Simulation summary

| formula | symmetry | measured | theory | electron effective mass m* [m0] |
|---|---|---|---|---|
| BaSi2B2O8 | No. 62 | - | r2SCAN meta-GGA | 0.54 |
| Ba2Al2S5 | C2/c | - | r2SCAN+rVV10 | 0.79 |
| Bi3PSe3 | No. 11 | - | r2SCAN+rVV10 | 0.32 |
| Cs3Pb2MgF9 | No. 164 | - | r2SCAN meta-GGA | 0.75 |
| Na2CdF4 | Pbam | - | r2SCAN meta-GGA | 0.57 |
| Na2SrMgBi2 | No. 26 | - | r2SCAN+rVV10 | 0.07 |
| RaZn2P2 | I4/mmm | - | r2SCAN meta-GGA | 0.28 |
| Ba2TeO5 | No. 15 | - | r2SCAN meta-GGA | 0.60 |
| tin diselenide | No. 166 | SnSe2 (trigonal, P-3m1): electron mass = 2.9 m_e (density-of-states) | r2SCAN+rVV10 | 0.34 |
| PbHoCuSe3 | No. 62 | - | r2SCAN meta-GGA | 0.60 |
| ZnVP2O7 | No. 2 | - | r2SCAN+U | 0.57 |
| PbCdZnF6 | No. 163 | - | r2SCAN meta-GGA | 0.64 |
| C14H10O5 | P-1 | - | r2SCAN+rVV10 | 4.20 |
| Rb2MoCl2F4 | No. 12 | - | r2SCAN+U | 21.00 |
| AcTiTaO6 | No. 5 | - | r2SCAN meta-GGA | 5.20 |
| C13H17N3O | Cc | - | r2SCAN+rVV10 | 2.30 |
| CsTl4Br5 | No. 71 | - | r2SCAN+rVV10 | 0.54 |
| Bi3AuO6 | No. 36 | - | r2SCAN meta-GGA | 0.98 |
| Li3Tl3PdO8 | No. 166 | - | r2SCAN meta-GGA | 0.46 |
| CsRb2Mo3F12 | No. 166 | - | r2SCAN+U | 2.70 |
| Pu2NI3 | C2/m | - | r2SCAN+rVV10 | 11.00 |
| β-pentalithium aluminate | - | - | r2SCAN meta-GGA | 0.59 |
| LaCu2PuO2Te2 | No. 99 | - | r2SCAN meta-GGA | 25.00 |
| RbSrMnBr5 | No. 15 | - | r2SCAN+U+rVV10 | 0.39 |
| Na4Ce3HoS8 | No. 166 | - | r2SCAN meta-GGA | 1.30 |
| BaMg2BiSb | No. 156 | - | r2SCAN+rVV10 | 0.35 |
| CaSc2Se4 | P2/m | - | r2SCAN+rVV10 | 0.52 |
| CdZnSeS | P3m1 | - | r2SCAN meta-GGA | 0.15 |
| LiLa2AgO2Se2 | No. 115 | - | r2SCAN meta-GGA | 0.37 |
| MnSiPO | No. 26 | - | r2SCAN meta-GGA | 1.20 |
| FeGaIrO6 | P-31c | - | r2SCAN+U | 1.10 |
| barium stannate | No. 166 | BaSnO3 (cubic perovskite, Pm-3m): electron mass = 0.19 m_e (doped, film, 300 K, FTIR free carrier absorption with Hall carrier concentration) | r2SCAN meta-GGA | 0.34 |